When rock salt-type GaN:Mg,Nb (4.17% Mg, 2.08% Nb, relative to all cations) (zero stress, one Ga45Mg2NbN48 special quasirandom structure (SQS)) is calculated with PBEsol (remark: not checked against measurements), the a-axis length is 4.232 angstrom.
When Zn0.67Mg0.33O with 16.7% cation-site Be doping in the layered-hexagonal (h-BN-type) phase, layers held planar (zero stress, one Zn24Mg16Be8O48 special quasirandom structure (SQS)) is calculated with r²SCAN (remark: not checked against measurements), the a-axis length is 3.303 angstrom and the unit-cell edge c is 4.467 angstrom.
We ran r²SCAN on HfO2 (Pca2₁) doped with Ti at 6.25% of the cation sublattice ((001) growth plane, -2% biaxial strain, disorder represented by a single quasi-random Hf30Ti2O64 supercell) (remark: not checked against measurements) and found that its a-axis length is 5.137 angstrom, its lattice parameter b is 4.911 angstrom and its unit-cell edge c is 5.107 angstrom.
When tetragonal Cu4LaP3 in P4/nmm is calculated with r²SCAN, the unit cell dimension a is 5.799 angstrom and the unit-cell edge length c is 7.305 angstrom. When Cu4LaP3 (P4/nmm) is measured, a = 5.788, c = 7.353 Å (90 K, diffraction).
When CsCl-type LiAg in Pm-3m is calculated with PBEsol, the unit cell dimension a is 3.109 angstrom. Experiment gives it a = 3.17 Å (β, cP2).
When wurtzite AlN with 16.7% B on the cation sublattice ((0001) growth plane, 0% biaxial strain, disorder represented by a single quasi-random Al40B8N48 supercell) is calculated with r²SCAN (remark: not checked against measurements), the a-axis length is 3.022 angstrom and the unit-cell edge c is 4.849 angstrom.
We ran LDA on polar orthorhombic (Pca21) HfO2 with Sc on 6.25% of the cation sites, compensating vacancies on 1.56% of the O sites and uncompensated vacancies on 3.12% of the O sites (stress-free, one quasi-random Hf30Sc2O61 cell) (remark: not checked against measurements) and found that its a-axis length is 5.173 angstrom, its lattice parameter b is 4.971 angstrom and its unit-cell edge c is 4.992 angstrom.
We ran LDA on a coherent periodic TiO2/ZrO2 multilayer in the anatase structure with (100)-oriented layers (1 and 1 cation planes in turn, stress-free, space group P21/m, the ideal anatase cell's axes) (remark: not checked against measurements) and found that its unit-cell dimension a is 3.873 angstrom, its b is 3.809 angstrom, its cell parameter along the c axis is 10.064 angstrom, its formula unit volume Vfu is 37.06 Å^3 and its maximum absolute deviation of the lattice angles α, β, γ from 90° is 3.3 °.
When zinc blende Al0.75Sc0.25N doped with 8.33% B on the cation sites (zero stress, one Al32Sc12B4N48 special quasirandom structure (SQS)) is calculated with r²SCAN (remark: not checked against measurements), the a-axis length is 4.455 angstrom.
We ran r²SCAN+rVV10 on bulk fcc Ir (mechanically free) (remark: not checked against measurements) and found that its lattice constant a is 3.847 Å.
We ran HSE06 on wurtzite AlN with Mg on 18.8% of the cation sites and compensating vacancies on 6.25% of the N sites (stress-free, one quasi-random Al39Mg9N45 cell) (remark: not checked against measurements) and found that its a-axis length is 3.178 angstrom and its unit-cell edge c is 4.999 angstrom.
When Al0.83Sc0.17N in the zinc blende structure with compensating vacancy concentrations of 2.08% on the cation sublattice and 2.08% on the nitrogen sublattice (zero stress, one Al39Sc8N47 special quasirandom structure (SQS)) is calculated with r²SCAN+rVV10, the a-axis length is 4.451 angstrom.
When wurtzite AlN co-doped with Zn (8.33% of cation sites) and Zr (8.33% of cation sites) ((0001) growth plane, 0% biaxial strain, disorder represented by a single quasi-random Al40Zn4Zr4N48 supercell) is calculated with r²SCAN (remark: not checked against measurements), the a-axis length is 3.169 angstrom and the unit-cell edge c is 5.020 angstrom.
We ran r²SCAN on a random wurtzite Ga0.917B0.083N alloy and found that its cell parameter a is 3.130 angstrom, its lattice constant c is 5.106 Å, its B-N bond length (average) is 1.660 angstrom and its Ga-N bond length (average) is 1.943 angstrom.
When AlN with 33.3% cation-site Dy doping in the layered-hexagonal (h-BN-type) phase, layers held planar (zero stress, one Al32Dy16N48 special quasirandom structure (SQS)) is calculated with r²SCAN (remark: not checked against measurements), the a-axis length is 3.523 angstrom and the unit-cell edge c is 4.603 angstrom.
When indium- and tantalum-doped TiO2 anatase (4 In and 4 Ta in place of titanium in 8 formula units) (most stable of the configurations tested, unstressed P2/c structure, axes as in ideal anatase with a ≤ b) is calculated with r²SCAN+rVV10 (remark: not checked against measurements), the unit-cell dimension a is 3.959 angstrom, the b is 3.959 angstrom, the cell parameter along the c axis is 10.507 angstrom, the formula unit volume Vfu is 41.16 Å^3 and the maximum absolute deviation of the lattice angles α, β, γ from 90° is 0.6 °.
We ran r²SCAN on TiTaN2 in I41/amd (an ordered alloy) and found that its unit cell dimension a is 4.319 angstrom and its unit-cell edge length c is 8.647 angstrom.
When orthorhombic Pca2_1 Hf0.5Zr0.5O2 with Y and Ge on 12.5% and 6.25% of the cation sites and compensating V_O on 3.12% of the O sites (zero stress, one Hf13Zr13Y4Ge2O62 special quasirandom structure (SQS)) is calculated with r²SCAN (remark: not checked against measurements), the a-axis length is 5.263 angstrom, the lattice parameter b is 5.095 angstrom and the unit-cell edge c is 5.125 angstrom.
We ran LDA on GaN in the flat-layer P6_3/mmc-type hexagonal structure (planarity imposed), with Zn on 16.7% and Ta on 8.33% of cation sites (zero stress, one Ga36Zn8Ta4N48 special quasirandom structure (SQS)) (remark: not checked against measurements) and found that its a-axis length is 3.321 angstrom and its unit-cell edge c is 4.630 angstrom.
When rock salt Ga0.75Sc0.25N with O on 12.5% of the anion sites and compensating vacancies on 4.17% of the cation sites (stress-free, one quasi-random Ga34Sc12N42O6 cell) is calculated with PBEsol (remark: not checked against measurements), the a-axis length is 4.293 angstrom.
When polar orthorhombic (Pca21) HfO2 with In on 6.25% of the cation sites and Nb on 6.25% of the cation sites (zero stress, one Hf28In2Nb2O64 special quasirandom structure (SQS)) is calculated with LDA (remark: not checked against measurements), the a-axis length is 5.184 angstrom, the lattice parameter b is 4.974 angstrom and the unit-cell edge c is 5.000 angstrom.
When (Sc, Li) co-doped anatase TiO2 (2 Sc_Ti + 2 Li_i in 8 f.u.) (most stable of the configurations tested, unstressed P-1 structure, axes as in ideal anatase with a ≤ b) is calculated with PBEsol (remark: not checked against measurements; functionals give different space groups), the unit-cell dimension a is 3.878 angstrom, the b is 3.909 angstrom, the cell parameter along the c axis is 9.503 angstrom, the formula unit volume Vfu is 36.01 Å^3 and the maximum absolute deviation of the lattice angles α, β, γ from 90° is 0.5 °.
When zinc blende Ga0.75Sc0.25N with In on 16.7% of the cation sites (stress-free, one quasi-random Ga28Sc12In8N48 cell) is calculated with r²SCAN (remark: not checked against measurements), the a-axis length is 4.674 angstrom.
We ran r²SCAN+rVV10 on B1 MgO with 4 substitutional Ba on the Mg sublattice per 16-formula-unit supercell (one special quasirandom structure, stress-free, space group P1, pseudo-cubic axes ordered a ≤ b ≤ c) (remark: not checked against measurements; the rock-salt cell is probably only metastable; the rock-salt cell is partly reconstructed) and found that its unit-cell dimension a is 4.605 angstrom, its b is 4.724 angstrom, its cell parameter along the c axis is 4.799 angstrom, its formula unit volume Vfu is 26.05 Å^3 and its maximum absolute deviation of the lattice angles α, β, γ from 90° is 2.5 °.